Calculated properties

formula & space group & case & method & result & observed \\
\hline
alpha-SnTe & - & - & r²SCAN+rVV10 & ΔE$_f$ -0.28 eV per atom & SnTe (cubic, Fm-3m): formation enthalpy -61.1 kJ/mol \\
α-ScO(OH) & Pnma & - & r²SCAN & crystallographic density D$_x$ 3.27 g/cc; energy above the convex hull of competing phases -7 meV per atom; cohesive energy E$_c$ 5.83 eV per atom & ScO(OH) (orthorhombic, Cmcm): density 3020 kg/m³ \\
monoclinic Ni$_2$V$_2$O$_7$ & P2$_1$/c & - & r²SCAN+U & ω$_{max}$(Γ) without LO-TO splitting 972 cm^-1 & - \\
zinc-blende BP & F-43m & temperature: 300 & Boltzmann equation in PET-MAD, on a structure that the potential relaxed and DFT didn't & orientationally averaged κ$_{ph}$ at room temperature from the BTE with MLIP force constants 451.84 W/(m K); largest principal value of the lattice thermal conductivity tensor at room temperature (machine learning interatomic potential, phonon BTE) 451.84 W/(m K); LTC in the most thermally resistive direction at room temperature from the phonon Boltzmann equation with MLIP force constants 451.84 W/(m K); κ$_L$ anisotropy (max/min) at room temperature from the phonon BTE with an ML potential 1.00; isotopically pure mean κ$_L$ at room temperature (MLIP, BTE) 498.16 W/(m K); MLIP-BTE average phonon linewidth normalized by frequency at room temperature 0.16 % & thermal conductivity 4.6 W/(cm K) (zincblende) \\
CdCN2 & R-3m & - & r²SCAN, at 300 K with vibrations & r2SCAN volume at room temperature including vibrational effects 13.39 Å³ per atom & volume 13.10 Å³/atom (diffraction) \\
CdGa2GeAs4 & I-42m & (102) surface & r²SCAN+rVV10 & IP 5.15 eV & - \\
hexagonal Zr$_2$BS & P6$_3$/mmc & - & r²SCAN & lowest principal value of ρ$_e$-ph at room temperature from the r2SCAN functional 19.62 μΩ·cm; resistivity ratio of the least conductive to the most conductive direction at the r2SCAN level 7.99; Ziman resistivity ρ$_e$-ph at T = 77 K (r²SCAN) 2.78 μΩ·cm; r2SCAN phonon-limited TCR at room temperature 0.423 % per K; Drude relaxation time at room temperature (r2SCAN) 10.7 fs; r2SCAN plasma frequency 4.07 eV & - \\
monoclinic La$_2$B$_8$O$_{15}$ & P2/c & - & r²SCAN & volume per atom 8.7 Å³ per atom & - \\